How well do first-principles methods describe HfNCl (R-3m)?

### Band gap
| source | value | notes |
|---|---|---|
| HSE06 | 3.22 eV | calculated |
| r2SCAN+D3(BJ) | 2.48 eV | calculated |
| PBEsol | 2.18 eV | calculated |
| GW (G₀W₀@r2SCAN) | 3.57 eV | calculated |
| LDA | 2.11 eV | calculated |
| r2SCANh | 3.18 eV | calculated |
| evGW0 | 3.74 eV | calculated |
| PBE | 2.21 eV | calculated |
| G0W0 with spin-orbit coupling | 3.51 eV | calculated |
| r2SCAN | 2.54 eV | calculated |
| vdW-DF-C09 | 2.05 eV | calculated |
| LDA (VWN) | 2.07 eV | calculated |
| PBEsol0 | 3.90 eV | calculated |
| optB88-vdW | 2.09 eV | calculated |
| measured | 3.5 eV | β, indirect, approximate |

### Lattice constant c
| source | value | notes |
|---|---|---|
| HSE06 | 30.63 Å | calculated |
| PBE+D3(BJ) | 27.56 Å | calculated |
| measured | 27.7 Å | powder |

### Lattice constant a
| source | value | notes |
|---|---|---|
| HSE06 | 3.579 Å | calculated |
| PBE+D3(BJ) | 3.564 Å | calculated |
| measured | 3.577 Å | single crystal, single-crystal X-ray diffraction |
| measured | 3.58 Å | beta (SmSI-type), hexagonal setting, powder XRD |

### Direct gap
| source | value | notes |
|---|---|---|
| evGW0 from r2SCAN | 4.03 eV | calculated |
| PBEsol | 2.46 eV | calculated |
| PBE+D3(BJ) | 2.53 eV | calculated |
| LDA (VWN) | 2.39 eV | calculated |
| r2SCANh | 3.63 eV | calculated |
| r2SCAN | 2.87 eV | calculated |
| PBEsol0 | 4.38 eV | calculated |
| HSE06 | 3.64 eV | calculated |
| r2SCAN+rVV10 | 2.87 eV | calculated |
| optB88-vdW | 2.50 eV | calculated |
| PBE | 2.50 eV | calculated |
| GW (G₀W₀@r2SCAN) | 3.86 eV | calculated |
| vdW-DF-C09 | 2.45 eV | calculated |
| LDA | 2.46 eV | calculated |
| measured | 4.0 eV | smallest direct gap, powder, optical spectroscopy |

### Highest zone-center phonon (calculated without LO-TO splitting)
| source | value | notes |
|---|---|---|
| PBEsol | 626.8 cm⁻¹ | calculated |
| r2SCAN+rVV10 | 635 cm⁻¹ | calculated |
| r2SCAN | 627 cm⁻¹ | calculated |
| MACE-MPA-0+D3(BJ) (machine-learned potential) | 610 cm⁻¹ | calculated |
| optB88-vdW | 618.5 cm⁻¹ | calculated |
| PBE+D3(BJ) | 620.1 cm⁻¹ | calculated |
| measured | 633 cm⁻¹ | Raman spectroscopy |